Compound	Symmetry	System	Theory	Remark	Volume per atom [A^3/atom]	measured
Hf2CO	P4/mmm, No. 123	-	r2SCAN meta-GGA	-	12.0	-
MgScSn2	P4/mmm, No. 123	-	DFT (PBEsol)	-	22.2	-
hexagonal ZnS	-	-	r2SCAN meta-GGA	-	19.6	volume 19.81 Å³/atom (diffraction)
TaPd6Zn	P4/mmm, No. 123	-	MACE-MPA-0 (machine-learned potential)	-	15.4	-
Ti4MoAl3	P4/mmm, No. 123	-	DFT (PBEsol)	-	15.7	-
ordered MnGeS0.5Te1.5	R3m, No. 160	-	r²SCAN+rVV10	not the ground state	23.7	-
ZrAgGa2	P4/mmm, No. 123	P = 1.5 GPa	r²SCAN+SOC	-	17.3	-
ordered KBa0.5Sr0.5I3	C2/m, No. 12	-	r²SCAN+rVV10+SOC	-	44.6	-
LaIBr2	Cmc21	-	HSE06+D3(BJ)	-	32.6	-
HfZrMoRh	P4mm, No. 99	P = 6 GPa	DFT-LDA	-	16.5	-
CdN6	C2, No. 5	-	r2SCAN meta-GGA	-	14.3	-
Rb2BaSnI6	R3, No. 146	-	DFT (PBEsol)	-	49.0	-
SrYAl4	F-43m, No. 216	under biaxial strain of +0.5% in the (110) plane	HSE06 hybrid DFT	-	21.9	-
Ta4TiN5	P-6m2, No. 187	-	HISS	-	10.4	-
Y2CuZn	P4/mmm, No. 123	-	MACE-MPA-0 (machine-learned potential)	-	22.1	-
LiSiNO	R3m, No. 160	-	SevenNet-l3i5 (machine-learned potential)	-	9.7	-
ordered In0.4Ga0.6As0.4Sb0.6	R3m, No. 160	-	r²SCAN0	-	28.2	-
V2Te	P4/nmm, No. 129	-	vdW-DF3-opt2	-	18.1	-
MgPb3Ga4O10	P1, No. 1	-	SevenNet-0 (machine-learned potential)	-	15.3	-
Al2BP2As	I-4m2, No. 119	under uniaxial strain of +1% in the [100] direction	DFT (PBEsol)	-	18.1	-
Cs2SrSn2Se2S2	C2/m	-	r2SCAN meta-GGA	-	34.2	-
LaSc2NC2	P-3m1, No. 164	-	MACE-MPA-0 (machine-learned potential)	-	14.3	-
Mg3Hg3Se5Te	P3m1, No. 156	-	DFT (PBEsol)	-	28.5	-
Ba2RhCu2	R-3m, No. 166	-	HSE06 hybrid DFT	-	31.9	-